Calculated properties

rhombohedral MoRuNiSi3 (No. 160)
functional: DFT-PBEsol
volume: 14.5 Å³/atom

CsCuAs (C2/m)
functional: DFT-r2SCAN
volume: 31.4 Å³/atom

orthorhombic CdHg4S2Se3 (No. 44)
functional: Stillinger-Weber (force field)
volume: 26.8 Å³/atom

orthorhombic W2Mo (No. 63)
functional: PET-OMAD-S (machine-learned potential)
volume: 15.6 Å³/atom

Mg2Cd2ZnS5 (Imm2)
functional: DFT-r2SCAN
volume: 23.0 Å³/atom

hexagonal CaY2Cu6 (No. 191)
functional: PET-MAD-S 1.6 (machine-learned potential)
volume: 18.5 Å³/atom

HfVN2 (P4/mmm)
functional: SevenNet-l3i5 (machine-learned potential)
volume: 10.5 Å³/atom

hexagonal Hf3Zr3GaSb2 (No. 189)
functional: DFT-PBEsol
volume: 20.9 Å³/atom

Pt4NiAg (P4/mmm)
functional: EAM (force field)
volume: 14.4 Å³/atom

monoclinic Ta2OsRu (No. 5)
functional: DFT-PBEsol
volume: 15.7 Å³/atom

tetragonal NdTiGe (No. 129)
functional: PET-OMat-S (machine-learned potential)
volume: 22.7 Å³/atom
measured: volume 22.06 Å³/atom (diffraction)

tetragonal Mg5Sc3 (No. 139)
functional: DFT-r2SCAN
volume: 22.9 Å³/atom